DFT results

r2SCAN+rVV10 gives monoclinic Ge2RhSe2Te2 in C2/m, No. 12 (remark: doubtful: it includes the strain energy of another functional's geometry) an energy of formation of -0.27 eV per atom.

vdW-DF predicts that rhombohedral Cd2Hg3Se5 in R3m, No. 160 (remark: doubtful: it includes the strain energy of another functional's geometry) has an energy of formation of -0.39 eV per atom.

rVV10 predicts that C22H25Br2NO2S2Ge in P-1 has a bulk modulus of 11 GPa.

bond-order (force field) predicts that orthorhombic CdZnTe2 in Aem2, No. 39 has a volume of 30.5 Å³ per atom.

GW (G₀W₀@HSE06) gives orthorhombic Sn2SeTe in Pmn2_1, No. 31 a calculated band gap of 0.78 eV.

HSE06+D3 gives CO2-III (remark: doubtful: two programs disagree under rVV10) a volume of 15.2 Å³ per atom. Measurements on CO2 (Pa-3) find a volume of 14.82 Å³/atom (150 K, diffraction).

r2SCAN gives monoclinic YRuH6 in C2/m, No. 12 a calculated band gap of 0.00 eV.

PBEsol gives tetragonal UBiTe in P4/nmm, No. 129 a lattice constant a of 4.343 Å, a lattice constant c of 8.924 Å, a density of 11.34 g/cm³, a mean distance to the nearest neighbour of 3.113 Å, a shortest distance from Te to its first shell of neighbours of 3.134 Å and a longest distance from Te to its first shell of neighbours of 3.148 Å. When it is measured, a = 4.434, c = 9.157 Å (ZrSiS type).

rVV10 predicts that triclinic C18H10Cl2O2Se2 in P-1, No. 2 has a volume of 11.3 Å³ per atom.

SCAN gives TiNbO4 in I-4m2 a density of states within about 0.2 eV of the Fermi level of 0.429 states/eV per atom, a spin polarisation near the Fermi level of 75.18 % and a largest spin moment on one atom of 0.491 μB.

PET-MAD-S 1.6 (machine-learned potential) gives tetragonal HfTiSn4Al6 in I-42m, No. 121 (remark: without LO-TO splitting) a top optical phonon of 297 cm⁻¹.

PET-OMat-S (machine-learned potential) gives orthorhombic Zr2HfRh3 in Immm, No. 71 an energy of formation of -0.86 eV per atom.